Sn2Sb2Se4S (space group P-3m1) was studied in HSE06+D3, where its net spin moment equals 0.00 μB per atom.
spinel HgAl2Se4 was studied in r2SCANh, where its E_f equals -0.81 eV atom⁻¹.
Experiment gives MgAl2C2 (P-3m1) a volume of 11.49 Å³/atom (298 K, diffraction). Within DFT-HSE06, T2-MgAl2C2 (space group P-3m1) is found to have a cell volume per atom of 11.3 Å^3/atom.
Within r2SCAN+rVV10, the (100) surface plane of thallium gallium telluride TlGaTe2 (space group I4/mcm) is found to have a surface energy γ of 0.32 J/m².